{"compound": "Ca4Zr3O10", "space_group": "No. 139", "system": "at p = 4 GPa", "method": "DFT (PBEsol)", "direction-averaged hole mass mh (harmonic mean) [m0]": 1.347}
{"compound": "Sr2AgBi", "space_group": "No. 123", "system": "P4/mmm ordering, 33% unlike pairs", "method": "DFT (r2SCAN)", "near-Fermi-level density of states (DOS, window half-width ≈ 0.4 eV) [states/eV per atom]": 0.458, "energy per atom referenced to the Fm-3m atomic arrangement [meV per atom]": 122.7}
{"compound": "HfW4Si3C8", "space_group": "No. 156", "method": "DFT (PBEsol)", "average volume per atom [Å³ per atom]": 12}
{"compound": "Mn3Si2Te6 (manganese silicon telluride)", "space_group": "No. 163", "system": "at p = 1.5 GPa", "method": "PBEsol+DMFT", "remark": "not the ground state", "largest long-lived d-shell local moment in the paramagnetic state [μB]": 3.893, "largest instantaneous d-shell magnetic moment [μB]": 3.984}
{"compound": "InAlB2P4", "space_group": "P3m1", "system": "-4.5% biaxial strain in the (0001) plane, other dimensions held", "method": "vdW-DF-C09", "near-Fermi-level density of states (DOS, window half-width ≈ 0.2 eV) [states/eV per atom]": 0.217}
{"compound": "RbLaS2", "space_group": "No. 166", "method": "PBEsol+D3", "bulk elastic modulus [GPa]": 40}
{"compound": "Mo2As3", "space_group": "No. 12", "system": "-0.8% biaxial strain parallel to (001)", "method": "DFT (r2SCAN)", "a-axis length [angstrom]": 13.30, "unit cell dimension b [angstrom]": 3.248, "cell parameter along the c axis [angstrom]": 9.656, "volumetric mass density [g/cm^3]": 8.033, "mean distance to the closest neighbouring atom [angstrom]": 2.503, "min. Mo–1NN distance [angstrom]": 2.500, "experiment": "Mo2As3 (C2/m): b = 3.235, c = 9.643 Å (quoted from ICSD 43184, on the paper's own axes)"}
{"compound": "SrMg3SnN4", "space_group": "No. 8", "method": "DFT (PBEsol)", "remark": "doubtful", "direction-averaged hole mass mh (harmonic mean) [m0]": 1.121}
{"compound": "Ti5ZnCd2", "space_group": "I4/mmm", "method": "PET-OMAD-S (machine-learned potential)", "formation energy per atom [eV/atom]": -0.1}
{"compound": "C6H14N2", "space_group": "P21/c", "method": "PBEsol+D3(BJ)", "computed band gap Eg [eV]": 4.2}
{"compound": "AgHS", "space_group": "Aem2", "method": "r2SCAN+D3(BJ)", "a-axis length [angstrom]": 5.604, "unit cell dimension b [angstrom]": 6.462, "cell parameter along the c axis [angstrom]": 5.992, "volumetric mass density [g/cm^3]": 4.314, "mean distance to the closest neighbouring atom [angstrom]": 1.691}
{"compound": "MnNi2", "space_group": "No. 11", "system": "uniaxially strained by -3% along [100]", "method": "DFT (r2SCAN)", "strain-induced change in total energy [meV per atom]": 6.071, "uniaxial tensile stress (negative in compression) [GPa]": -6.305}
{"compound": "LiLuNiGe", "space_group": "No. 216", "method": "optB86b-vdW", "average volume per atom [Å³ per atom]": 15}
{"compound": "Cu2CdIn2Se5", "space_group": "Cm", "system": "+1.6% biaxial strain in the (001) plane, other dimensions held", "method": "DFT (r2SCAN)", "mean distance to the closest neighbouring atom [angstrom]": 2.504, "min. In–1NN distance [angstrom]": 2.610, "first-shell In bond distance (max.) [angstrom]": 2.673}
{"compound": "PtNi2CuAl4", "space_group": "P4mm", "method": "DFT (PBEsol)", "formation energy per atom [eV/atom]": -0.6}
{"compound": "Sc4GaC2Pb", "space_group": "P-6m2", "method": "BEEF-vdW", "average volume per atom [Å³ per atom]": 18}
{"compound": "Nb4W2Mo3", "space_group": "P-3m1", "system": "+1% biaxial strain in the (0001) plane", "method": "DFT (r2SCAN)", "ε⊥ (normal to the (0001) plane) [%]": -1.148}
{"compound": "BeCN2", "space_group": "No. 122", "method": "DFT (r2SCAN)", "average volume per atom [Å³ per atom]": 9}
{"compound": "stannite Cu2MnSnS4", "space_group": "I-42m", "system": "+1% uniaxial strain along [001], other dimensions held", "method": "DFT (PBEsol)", "magnetic moment [Bohr magnetons per atom]": 0.6, "experiment": "unstrained Cu2MnSnS4 (I-42m): saturation moment per atom 0.5875 μB (in a saturating field, 1.4 K, vibrating-sample magnetometry)"}
{"compound": "TaVSi2As2", "space_group": "P4mm", "system": "+1.2% biaxial strain in the (110) plane", "method": "r2SCAN-L", "near-Fermi-level density of states (DOS, window half-width ≈ 0.2 eV) [states/eV per atom]": 0.266}
{"compound": "Nb2MoAl12", "space_group": "Cm", "system": "+1% uniaxial strain along [010], other dimensions held", "method": "DFT (r2SCAN)", "mean distance to the closest neighbouring atom [angstrom]": 2.653, "min. Mo–1NN distance [angstrom]": 2.588, "first-shell Mo bond distance (max.) [angstrom]": 2.841}
{"compound": "GeFBr", "space_group": "C2/m", "method": "DD-PBE0", "computed Eg^dir [eV]": 4.316}
{"compound": "BeMn3Te4", "space_group": "P-4m2", "system": "+0.75% uniaxial strain along [110]", "method": "DFT (PBEsol)", "average volume per atom [Å³ per atom]": 27}
{"compound": "Cd5ZnSe4Te2", "space_group": "P3m1", "method": "PET-OMat-S+D3(BJ) (machine-learned potential)", "formation energy per atom [eV/atom]": -0.5}